With hybrid DFT (HSE06), we obtain for Ba2Ca2PBiS (I4mm) a V/N of 34 Å^3/atom.

With hybrid DFT (HSE06), we obtain for Co6Ga4LiZn (I4/mmm, #139) ((100)-plane biaxial strain: +0.5%) a V/N of 11 Å^3/atom.

Calculations on PtW8 (I4/mmm, #139) with DFT (PBEsol) yield a V/N of 16 Å^3/atom.

Calculations on CoNi2Ru5 (I4/mmm, #139) (at 4 gigapascals) with DFT (r2SCAN) yield a V/N of 12 Å^3/atom.

Calculations on Ag6Au2In (Immm, #71) with r2SCAN+rVV10 yield a V/N of 17 Å^3/atom.

With DFT (PBEsol), we obtain for CClLaN2 (P2_1/m, #11) ((001)-plane biaxial strain: -3.6%) a V/N of 15 Å^3/atom. When unstrained CClLaN2 (P21/m) is measured, the volume is 15.92 Å³/atom (diffraction).

Calculations on PtSe3Sn (P-1, #2) (P-1 ordering) with r2SCAN+rVV10 yield a V/N of 24 Å^3/atom.

Calculations on zinc-blende ZnSe (F-43m, #216) (initial symmetry R3m) with DFT (PBEsol) yield a V/N of 22 Å^3/atom. Measurements on ZnSe (F-43m) find a volume of 22.76 Å³/atom (diffraction).

Calculations on Se2TeTi (Pm, #6) (uniaxial strain ∥ [100]: +2.4%) with r2SCAN+D3(BJ) yield a V/N of 24 Å^3/atom.

With vdW-DF, we obtain for Ruddlesden-Popper Ba2ZrO4 (I4/mmm) a V/N of 18 Å^3/atom. Measurements on Ba2ZrO4 (I4/mmm) find a volume of 17.16 Å³/atom (diffraction).

Calculations on Hf4S (Pm-3m, #221) with r2SCAN+rVV10 yield a V/N of 21 Å^3/atom.

Calculations on AsBiSb2Sn2Zn2 (P1, #1) with SevenNet-l3i5 (machine-learned potential) yield a V/N of 32 Å^3/atom.

With BEEF-vdW, we obtain for Al4GaN2P3 (R3m, #160) ((10-10)-plane biaxial strain: +0.8%) a V/N of 17 Å^3/atom.

Calculations on Rh2YZn3 (P6/mmm, #191) with DFT (PBEsol) yield a V/N of 16 Å^3/atom.

With GAM, we obtain for ordered SnS0.2Te0.8 (R-3m, #166) ((10-10)-plane biaxial strain: -1%) a V/N of 35 Å^3/atom.

With PET-OMAD-S (machine-learned potential), we obtain for La2Pd3CuSi4 (P-4m2) a V/N of 18 Å^3/atom.

Calculations on S4Sc3 (C2/m, #12) ((010)-plane biaxial strain: -1.5%) with DFT (PBEsol) yield a V/N of 19 Å^3/atom.

Calculations on HI2Sc (R3m, #160) with PET-OMat-S+D3(BJ) (machine-learned potential) yield a V/N of 23 Å^3/atom.

With DFT (r2SCAN), we obtain for NaZn4As3 (R-3m) a V/N of 20 Å^3/atom. Experimentally, it has a volume of 20.61 Å³/atom (200 K, diffraction).

With DFT (PBEsol), we obtain for HfK2Se4Sn (P-1, #2) a V/N of 27 Å^3/atom.

With PET-OMat-S (machine-learned potential), we obtain for Fe3PtPd2Ni2 (Amm2) (+1% biaxial strain in the (010) plane) a V/N of 13 Å^3/atom.

Calculations on Hf2InP (P6_3/mmc, #194) with DFT (r2SCAN) yield a V/N of 20 Å^3/atom.

With DFT (r2SCAN), we obtain for Co2CrGa2Ir2Zn (P4mm, #99) a V/N of 13 Å^3/atom.

With DFT (r2SCAN), we obtain for FeMn2Ni4Pt (Pmmm, #47) (remark: not the ground state) a V/N of 12 Å^3/atom.